SevenNet-0 (machine-learned potential) gives CdCs2F6Na [Fm-3m] (remark: without LO-TO splitting) a highest phonon wavenumber at q = 0 (without LO–TO splitting) of 344 cm^-1.
PBEsol gives ordered Mg0.5Cd0.5O [R3m] a bulk modulus B_0 of 108 GPa.
vdW-DF-cx predicts that KNa2H2F [Amm2] has an orientationally averaged effective hole mass (harmonic average) of 1.780 mₑ and an excess enthalpy over a mechanical mixture of I4/mmm K3H2F and I4/mmm Na3H2F of 35.26 meV atom⁻¹.
PBEsol gives GaAlPSb [Pmm2] (+3% biaxial strain in the (010) plane) (remark: doubtful: it relaxed to a cell whose proportions differ from the given one's by over 8%; without LO-TO splitting) a highest phonon wavenumber at q = 0 (without LO–TO splitting) of 382 cm^-1.
LDA predicts that CdMg3SSe2Te [Amm2] (remark: doubtful: it includes the strain energy of another functional's geometry) has a ΔH_f of -1.0 eV/atom.
HISS+SOC predicts that Au6As2O6SeS [R3] has a computed minimum direct band gap of 2.450 eV.
WC predicts that Ti6GaO [R-3] has a DOS within ~0.2 eV of E_F of 0.928 states/eV per atom.
PBEsol predicts that AgCdZr6 [Pm-3] has a Voigt-Reuss-Hill Poisson ratio ν_VRH of 0.298, a longitudinal wave velocity of the polycrystalline aggregate of 4.792 km/s, a polycrystalline shear wave velocity of 2.569 km/s and a Θ_D (elastic) of 310.0 K.
HSE06 gives AuGa2La3 [P4/mmm] (biaxially strained by -2.25% in the (001) plane, cell otherwise fixed) a DOS within ~0.2 eV of E_F of 0.704 states/eV per atom, a strain energy per atom of 11.78 meV atom⁻¹ and an average in-plane normal stress (+ tensile, − compressive) of -3.110 GPa.
Experiment gives PtTi (Pm-3m) a volume of 16.26 Å³/atom (diffraction). PBEsol gives PtTi [P2_1/m] a cell volume per atom of 15 Å^3/atom.
PBEsol gives La5PdSn2 [I4/mmm] a ΔH_f of -0.5 eV/atom.
r2SCAN predicts that Al4N3P [P-43m] (under 16 GPa) has an a of 4.523 Å, a ρ of 3.248 g cm⁻³, an average nearest-neighbor distance of 1.935 Å, a d_min(Al–first shell) of 1.905 Å, a maximum first-shell bond length around aluminum of 2.142 Å and a ΔV/V of -7.993 %.
PBEsol predicts that InGa2As3 [Imm2] has a bulk modulus B_0 of 63 GPa.
rVV10 predicts that S3SeTe2V3 [Cm] has a cell volume per atom of 21 Å^3/atom.
HSE06 predicts that AlBNSb [Pmm2] has a DOS within ~0.2 eV of E_F of 0.195 states/eV per atom and a ⟨v_F⟩ of 8.598 10⁵ m/s.
r2SCAN gives MgSn2Y [P4/mmm] a DOS within ~0.2 eV of E_F of 0.435 states/eV per atom and a ⟨v_F⟩ of 7.468 10⁵ m/s.
r2SCAN gives AsGaInP [P-4m2] a computed minimum direct band gap of 0.831 eV.
r2SCAN predicts that Ag2Cu2Te4Ti [I-42m] ((001)-plane biaxial strain: -0.75%) has a strain energy per atom of 0.578 meV atom⁻¹ and an average in-plane normal stress (+ tensile, − compressive) of -0.479 GPa.
r2SCAN gives LiO4PZn [I-4] an orientationally averaged effective hole mass (harmonic average) of 2.794 mₑ.
HSE06 gives AuTa [P4/nmm] (uniaxial [100] strain of +2.4%, laterally clamped) (remark: without LO-TO splitting) a highest phonon wavenumber at q = 0 (without LO–TO splitting) of 176 cm^-1.
HSE06 predicts that ordered Cd0.75Hg0.25Te [R3m] has a cell volume per atom of 35 Å^3/atom.
LDA+SOC gives NiRh2 [Immm] (in the IrRh2 lattice) a DOS within ~0.2 eV of E_F of 2.075 states/eV per atom and a maximum spin magnetic moment on a single atom of 0.019 μ_B.
LDA gives HCl [Cmc21] (at 1 GPa) a softest optical mode frequency at q = 0 (negative if unstable) of 92.44 cm^-1.
PBEsol gives K4Na2PAs [P-6m2] a bulk modulus B_0 of 18 GPa.